Calculated properties

GGA-PBEsol predicts that the (11-20) facet of TaVC [P3m1, No. 156] (6.0 Å thick layer) has a vacuum work function of 3.7 eV. revPBE+D3(BJ) gives the (11-20) facet of Cd2SSe [P3m1, No. 156] (6.4 Å thick layer) an ionization potential of 5.8 eV. r²SCAN predicts that a substitutional As impurity at the Te site (site 3 of 6) in a sheet of BiSb3Te6 (on 1 of 18 sublattice sites) has a theoretical maximum gap around the Fermi energy of 0.767 eV and a theoretical E_gap (HOMO-LUMO) of 0.000 eV. GGA-PBE predicts that CaMgSi [F-43m] has a K0 of 44 GPa. GGA-PBE gives the (010) facet of Fe3Co [Cmmm, No. 65] (4.0 Å thick layer) an average nearest-neighbor distance of 2.409 Å, a film thickness (nucleus to nucleus) of 1.993 Å and a smallest interatomic separation of 2.336 Å. GGA-PBE gives the (11-20) surface of In2CS [R3m] (5.8 Å film) an average nearest-neighbor distance of 2.260 Å, a film thickness (nucleus to nucleus) of 4.181 Å and a smallest interatomic separation of 2.131 Å. HSE predicts that the (11-20) facet of Al2NP [P3m1, No. 156] (15.7 Å thick layer) has a theoretical energy gap of 1.3 eV. GGA-PBEsol gives In5GaP4As2 [P1, No. 1] a unit-cell edge length a of 4.158 Å, a b lattice parameter of 7.197 Å and a length of lattice vector c of 10.98 Å. PBE+D3(BJ) gives the (100) surface of Ga2AlP3 [I-4m2] (3.9 Å film) a theoretical minimum direct energy gap of 2.087 eV. DFT-LDA gives a sheet of GaTe [R3m] (3 layers) (remark: doubtful) an ionization potential of 4.9 eV. As measured, GaTe (C2/m) has an ionisation energy of 4.95 eV. GGA-PBEsol predicts that fcc Cs has a mean density of states in a window of roughly ±0.2 eV centred on EF of 1.227 states/eV per atom and a mean Fermi speed of 5.501 10⁵ m/s. DFT-LDA predicts that the neutral Si self-interstitial in SnSi3Ge4 [P3m1, No. 156] (supercell size: 32 atoms, reference: pure elements) has a formation energy of 1.7 eV. PET-OMat-S (machine-learned potential) predicts that Mg7Ge7C2N12 [P-1, No. 2] (middle one of the dopant pairs) has a pair interaction energy (negative = attractive) of 0.210 eV. DFT-LDA gives Nb5VN6 [P-6, No. 174] a mean density of states in a window of roughly ±0.4 eV centred on EF of 0.229 states/eV per atom. r2SCAN+D3(BJ) predicts that a sheet of BaSnF4 [P4/nmm, No. 129] (2-layer) has an electron affinity χ of 2.1 eV. GGA-PBE predicts that a neutral P-on-Sb antisite in Al4N2SbP [Pm] (32-atom cell) has a mean density of states in a window of roughly ±0.4 eV centred on EF of 0.114 states/eV per atom. HSE06@PBE predicts that Ge2SSe [P21/m, No. 11] has a theoretical energy gap of 1.7 eV. Experiment gives Ge2SSe (alloy, Pnma) a band gap of 1.28 eV (optical absorption). PBE+D3(BJ) predicts that Sb2Se3 [Pnma, No. 62] has a harmonic average of the effective mass of holes over crystal directions of 0.410 mₑ. r2SCAN+rVV10 gives the (010) facet of CoPtCu5 [Cm, No. 8] (5.2 Å thick layer) a mean density of states in a window of roughly ±0.2 eV centred on EF of 0.399 states/eV per atom, a spin polarisation in the vicinity of the Fermi level of -16.14 % and a largest atomic spin magnetic moment of 1.987 Bohr magnetons. DFT-LDA predicts that a substitutional Pd impurity at the Pt site in PtSn4 [Ccce, No. 68] (25% Pd doping) has a mean density of states in a window of roughly ±0.4 eV centred on EF of 0.398 states/eV per atom. GGA-PBEsol gives Li6VCl8 [Fm-3m, No. 225] a largest atomic spin magnetic moment of 2.479 Bohr magnetons. GGA-PBEsol gives the (11-20) facet of KScSTe [R3m, No. 160] (6.1 Å thick layer) (remark: doubtful: it includes the strain energy of another functional's geometry) a surface energy σ of 0.5 J/m². r²SCAN predicts that Sn2Si2GeC3 [R3m, No. 160] has a theoretical energy gap of 0.0 eV. GGA-PBE gives the (0001) surface of β-Ge3N4 [P63/m] (6.2 Å film) an ionization potential of 6.2 eV. PBE0@PBE gives the (11-20) facet of YAlN2 [P3m1, No. 156] (5.2 Å thick layer) a theoretical energy gap of 3.1 eV. GGA-PBE predicts that Au substituting for Pb (site 3 of 3) in Pb3ZrTi2O9 [P4mm] (1 in 6) has a unit-cell edge length a of 3.860 Å, a length of lattice vector c of 14.97 Å, an average distance from the dopant site to its 4 nearest neighbors of 2.171 Å and a relative change in volume per atom of 2.657 %. PET-OMAD-S (machine-learned potential) predicts that the (100) facet of orthorhombic Cu2GeSe3 (4.0 Å thick layer) has a surface energy σ of 0.3 J/m². r2SCAN+rVV10 gives a neutral vacancy on the Sb sublattice in PbSb2O3S3 [Cm, No. 8] (supercell size: 27 atoms, reference: pure elements) (remark: doubtful: it includes the strain energy of another functional's geometry) a formation energy of 4.7 eV. GGA-PBEsol gives Ga3AlAs3N [Pm, No. 6] a density of 5.092 g/cm^3, an average nearest-neighbor distance of 2.190 Å, a unit-cell edge length a of 6.203 Å, a b lattice parameter of 3.790 Å, a length of lattice vector c of 6.589 Å and a conventional unit cell angle β of 90.48 °. PET-OMat-S (machine-learned potential) gives the (11-20) surface of ZrTiN2 [P-6m2] (6.2 Å film) a surface energy σ of 2.0 J/m². PBE0@PBE predicts that the (0001) surface of β-Si3N4 [P63/m] (4.4 Å film) has an electron affinity χ of 3.8 eV. In experiments on Si3N4 (amorphous), the electron affinity is 2 eV. r2SCAN+D3(BJ) gives a substitutional S impurity at the P site (site 2 of 3) in Al4P3Sb [P1, No. 1] (on 1 of 12 sublattice sites) (remark: doubtful: it includes the strain energy of another functional's geometry) an energy of substitution of 0.2 eV.